Calculated properties

| Crystal | Symmetry | Case | Theory | Mean atomic volume [Å3/atom] | expt. |
|---|---|---|---|---|---|
| Ni2In | Cmcm, #63 | ε_[100] = -1.5%, uniaxial | PET-MAD-S 1.6 (machine-learned potential) | 13.5 | unstrained Ni2In (P63/mmc): volume = 12.97 Å³/atom (diffraction) |
| InAl3N3P | Cm, #8 | - | WC | 15.3 | - |
| Au8Ag | I4/mmm | - | PBEsol | 16.9 | - |
| LiLa2AgO2S2 | P-4m2 | - | PBEsol | 17.5 | - |
| Mo2W2PdPt7 | Pmm2, #25 | biaxial ε∥ = +0.75%, (001) plane | PBEsol | 15.0 | - |
| Cd2SSe | Pmmn, #59 | - | HSE06 | 21.7 | - |
| Ag5PO4Te | P4/nmm | - | r²SCAN+D4 | 16.1 | - |
| LiZrPdAl | P-43m, #215 | - | r2SCAN | 16.1 | - |
| Pt3Au | Cmmm, #65 | - | PET-OMAD-S (machine-learned potential) | 15.4 | - |
| TiPt2Se4Te2 | Cm, #8 | - | BEEF-vdW | 25.4 | - |
| Cs2LiNF6 | Fm-3m | at 9 GPa | WC | 12.7 | - |
| ZrPdCuIn | P-43m, #215 | - | PET-OMAD-S (machine-learned potential) | 16.7 | - |